Compound, Symmetry, Method, Volume [Å³ per atom], observed
orthorhombic SnCa7N6, "Ibam, #72", DFT-r2SCAN, 16.9, -
wurtsalt ZrZnN2, -, r²SCAN+rVV10, 12.2, -
monoclinic V3LaO9, "P2_1/m, #11", DFT-HSE06, 13.4, -
orthorhombic ZnCu2GeSe2S2, "Pmn2_1, #31", HSE06+D3, 19.6, -
monoclinic BiCaSe2Br, "C2/m, #12", DFT-r2SCAN, 30.7, -
orthorhombic Sc4YS6, "Cmcm, #63", DFT-r2SCAN, 19.3, -
hexagonal Ni2SbTe, "P-6m2, #187", r²SCAN+rVV10, 17.5, -
tetragonal TiZr2O6, "P4_2/mnm, #136", DFT-HSE06, 11.9, -
cubic ZnHg3S4, "P-43m, #215", r²SCAN+rVV10, 23.9, -
triclinic CoCaP2O7, "P-1, #2", r²SCAN+U, 11.3, volume = 11.65 Å³/atom (diffraction)
Ti3GeC2 MAX phase, -, DFT-r2SCAN, 12.3, -
Fe2SiO4, Pnma, r²SCAN+U, 11.1, "volume = 10.97 Å³/atom (293 K, diffraction)"
tetragonal SnSrLi2O4, "I-42m, #121", r²SCAN+rVV10, 12.5, -
KNd(CO3)2, Pmn21, r²SCAN+rVV10, 13.2, -
rhombohedral NiMn3Hf2, "R-3m, #166", DFT-r2SCAN, 15.5, -
orthorhombic ZrHfSb, "Pnma, #62", DFT-r2SCAN, 22.3, -